DFT results

| crystal | symmetry | system | functional | remark | result | observed |
|---|---|---|---|---|---|---|
| Zr2Ti3N5 | R-3m | -0.5% biaxial strain in the (0001) plane | GGA-PBE | - | D(E) averaged from about 0.2 eV below to about 0.2 eV above E$_F$ 0.409 states/eV per atom; strain energy 0.814 meV per atom; mean in-plane normal stress in the tension-positive convention -2.248 GPa | - |
| VWCAs | R3m | - | r²SCAN+rVV10 | - | D(E) averaged from about 0.2 eV below to about 0.2 eV above E$_F$ 0.561 states/eV per atom; mean Fermi speed 3.189 10⁵ m/s | - |
| CaMnBi2 | P4/nmm | - | GGA-PBEsol | - | D(E) averaged from about 0.2 eV below to about 0.2 eV above E$_F$ 0.351 states/eV per atom; largest atomic spin magnetic moment 3.631 μB | ordered moment = 3.73 μB (for Mn, 10 K, neutron powder diffraction) |
| Mg$_4$Ag$_3$Au | Im$\bar{3}$m, no. 229 | - | PBEsol+SOC | doubtful | D(E) averaged from about 0.2 eV below to about 0.2 eV above E$_F$ 0.300 states/eV per atom | - |
| FeCo$_3$ | P4/mmm, no. 123 | (100) in-plane biaxial strain of +2% | GGA-PBE | - | D(E) averaged from about 0.2 eV below to about 0.2 eV above E$_F$ 1.065 states/eV per atom; mean Fermi speed 3.027 10⁵ m/s; spin polarisation near the Fermi level -68.17 %; largest atomic spin magnetic moment 2.637 μB; mean in-plane normal stress in the tension-positive convention 6.915 GPa | - |
| Ni$_2$SeTe | P$\bar{6}$m2, no. 187 | - | rSCAN | - | D(E) averaged from about 0.2 eV below to about 0.2 eV above E$_F$ 0.576 states/eV per atom; mean Fermi speed 4.511 10⁵ m/s | - |
| TiVO4 | I-4m2 | - | WC | - | D(E) averaged from about 0.2 eV below to about 0.2 eV above E$_F$ 0.547 states/eV per atom; spin polarisation near the Fermi level 93.42 %; largest atomic spin magnetic moment 0.940 μB | - |
| TaMoS$_3$Se | P3m1, no. 156 | +1% biaxial (0001) strain at constant perpendicular cell length | rev-vdW-DF2 | - | D(E) averaged from about 0.2 eV below to about 0.2 eV above E$_F$ 0.449 states/eV per atom | - |
| eta-AuSn$_4$ | Ccce, no. 68 | (001) in-plane biaxial strain of -0.5% | revTPSS | - | D(E) averaged from about 0.2 eV below to about 0.2 eV above E$_F$ 0.443 states/eV per atom; strain energy 0.391 meV per atom; mean in-plane normal stress in the tension-positive convention -0.525 GPa | - |
| Sn3Si | P3m1 | -2.25% uniaxial strain along [0001] | rev-vdW-DF2 | - | D(E) averaged from about 0.2 eV below to about 0.2 eV above E$_F$ 0.091 states/eV per atom | - |
| PtPdSi$_2$ | Pmn2$_1$, no. 31 | +2.4% [100] uniaxial strain | r²SCAN+rVV10 | - | D(E) averaged from about 0.2 eV below to about 0.2 eV above E$_F$ 0.209 states/eV per atom | - |
| Ti2CuAl3 | Cm | +0.75% biaxial strain in the (010) plane | GGA-PBE | - | D(E) averaged from about 0.2 eV below to about 0.2 eV above E$_F$ 0.755 states/eV per atom | - |
| ZrMoC$_2$ | P4/mmm, no. 123 | - | DFT-LDA | - | D(E) averaged from about 0.2 eV below to about 0.2 eV above E$_F$ 0.418 states/eV per atom; mean Fermi speed 6.329 10⁵ m/s | - |
| CaAg | Cmcm, no. 63 | (001) in-plane biaxial strain of +1% | DFT-LDA | - | D(E) averaged from about 0.2 eV below to about 0.2 eV above E$_F$ 0.587 states/eV per atom; mean Fermi speed 5.500 10⁵ m/s | - |
| NbWO$_4$ | Cmmm, no. 65 | +1.6% biaxial (001) strain at constant perpendicular cell length | AM05 | doubtful: the average over energy may be far from the value at the Fermi level itself, and can even change the other way | D(E) averaged from about 0.2 eV below to about 0.2 eV above E$_F$ 0.494 states/eV per atom | - |
| TiNb$_2$CN$_2$ | P3m1, no. 156 | +2.4% [11$\bar{2}$0] uniaxial strain | r²SCAN | - | D(E) averaged from about 0.2 eV below to about 0.2 eV above E$_F$ 0.453 states/eV per atom; strain energy 5.788 meV per atom; uniaxial normal stress (compression negative) 7.912 GPa | - |
| PbAl2SnO6 | Fm-3m | on the lattice of PbV2SnO6 | r²SCAN+rVV10 | - | D(E) averaged from about 0.2 eV below to about 0.2 eV above E$_F$ 0.609 states/eV per atom | - |
| CoB | Pnma, no. 62 | - | GGA-PBEsol | doubtful | D(E) averaged from about 0.2 eV below to about 0.2 eV above E$_F$ 0.192 states/eV per atom | - |
| W2Ta2Si3Ge | Pmm2 | - | DFT-LDA | - | D(E) averaged from about 0.2 eV below to about 0.2 eV above E$_F$ 0.532 states/eV per atom | - |
| 1T-CrS$_2$ | - | +2.4% [1$\bar{1}$00] uniaxial strain, lateral dimensions fixed | rev-vdW-DF2 | - | D(E) averaged from about 0.2 eV below to about 0.2 eV above E$_F$ 0.676 states/eV per atom; mean Fermi speed 2.657 10⁵ m/s; spin polarisation near the Fermi level 84.73 %; largest atomic spin magnetic moment 2.332 μB; strain energy 3.756 meV per atom; uniaxial normal stress (compression negative) 2.997 GPa | - |
| Mg$_3$Cd$_5$ | P3m1, no. 156 | +3% [1$\bar{1}$00] uniaxial strain | GGA-PBEsol | - | D(E) averaged from about 0.2 eV below to about 0.2 eV above E$_F$ 0.365 states/eV per atom; uniaxial normal stress (compression negative) 0.988 GPa | - |
| Heusler ScAg$_2$In | - | - | SCAN | - | D(E) averaged from about 0.2 eV below to about 0.2 eV above E$_F$ 0.351 states/eV per atom; mean Fermi speed 6.682 10⁵ m/s | - |
| NbSnS$_2$Se$_2$ | P$\bar{6}$m2, no. 187 | - | PBE+D3(BJ) | - | D(E) averaged from about 0.2 eV below to about 0.2 eV above E$_F$ 0.490 states/eV per atom | - |
| Zr$_2$N | P4$_2$/mnm, no. 136 | +2.4% [001] uniaxial strain | GGA-PBEsol | - | D(E) averaged from about 0.2 eV below to about 0.2 eV above E$_F$ 0.524 states/eV per atom; strain energy 8.730 meV per atom; uniaxial normal stress (compression negative) 7.357 GPa | - |
| Ag$_2$CuTi | P4/mmm, no. 123 | at p = 16 GPa | GGA-PBEsol | doubtful | D(E) averaged from about 0.2 eV below to about 0.2 eV above E$_F$ 1.268 states/eV per atom; largest atomic spin magnetic moment 1.057 μB | - |
| Ta$_5$CN$_4$ | R$\bar{3}$m, no. 166 | at p = 4.5 GPa | GGA-PBEsol | - | D(E) averaged from about 0.2 eV below to about 0.2 eV above E$_F$ 0.370 states/eV per atom | - |
| Y$_2$Pd$_2$Pb | P4/mbm, no. 127 | +1% [001] uniaxial strain, lateral dimensions fixed | r²SCAN | doubtful | D(E) averaged from about 0.2 eV below to about 0.2 eV above E$_F$ 0.497 states/eV per atom | - |
| Co3Ge2S2 | R-3m | +2.4% uniaxial strain along [0001] | GGA-PBEsol | - | D(E) averaged from about 0.2 eV below to about 0.2 eV above E$_F$ 0.672 states/eV per atom; strain energy 4.701 meV per atom; uniaxial normal stress (compression negative) 4.611 GPa | - |
| Pb$_2$CoZnS$_4$ | P4/mmm, no. 123 | at p = 2 GPa | BLYP | - | D(E) averaged from about 0.2 eV below to about 0.2 eV above E$_F$ 0.546 states/eV per atom; spin polarisation near the Fermi level -71.63 %; largest atomic spin magnetic moment 1.239 μB | - |
| TaNbCN | P3m1, no. 156 | +1.2% [0001] uniaxial strain | r²SCAN | - | D(E) averaged from about 0.2 eV below to about 0.2 eV above E$_F$ 0.509 states/eV per atom; mean Fermi speed 3.805 10⁵ m/s; strain energy 3.839 meV per atom; uniaxial normal stress (compression negative) 9.141 GPa | - |
| VS2 | P-3m1 | - | DFT-LDA | - | D(E) averaged from about 0.2 eV below to about 0.2 eV above E$_F$ 0.656 states/eV per atom; mean Fermi speed 3.581 10⁵ m/s | - |
| MnFeO3 | R3c | at 3 GPa | PBE+U | - | D(E) averaged from about 0.2 eV below to about 0.2 eV above E$_F$ 0.383 states/eV per atom; spin polarisation near the Fermi level -27.58 %; largest atomic spin magnetic moment 4.173 μB | - |